Calculated properties

Q: What does PBEsol give for the beta-Co (001) surface (8.7-Å-thick slab)?
A: The specific surface energy is 2.98 J/m².
In experiments on Co (Fm-3m), the mean surface energy is 1.95 J/m² (solid-vapour, near melting point).

Q: What does revPBE give for the trigonal InGaNAs (11-20) surface (space group #156) (3.7-Å-thick slab) (remark: doubtful: it includes the strain energy of another functional's geometry)?
A: The specific surface energy is -0.05 J/m².

Task: estimate the PBEsol result for Mg2H4MoWO10 (space group P1).
Answer: mean bond length at the W site for 4-fold coordination 1.790 Å

Q: What does PBEsol give for rhombohedral GeP3 (space group #166)?
A: The atomic volume is 17.1 A^3/atom.
In experiments on it, the volume is 17.81 Å³/atom (diffraction).

Task: estimate the RPBE result for cubic C (space group #227).
Answer: atomic volume 5.8 A^3/atom
As measured, it has a volume of 5.67 Å³/atom (323 K, diffraction).

Q: What does PBEsol give for orthorhombic Mg6As2BiSb (space group #42)?
A: The E_form is -0.38 eV/atom.

Q: What does PBEsol give for the delta-ZnCl2 (100) surface (12.8-Å-thick slab)?
A: The nearest-neighbor distance averaged over all atoms is 2.211 Å, the slab thickness d between the centres of the outermost atoms is 11.01 Å and the shortest interatomic distance is 2.134 Å.

Q: What does PBEsol give for P substituting for Ge in Ca4SiGe (space group P4/mmm) (1 in 4)?
A: The substitutional energy is -1.05 eV.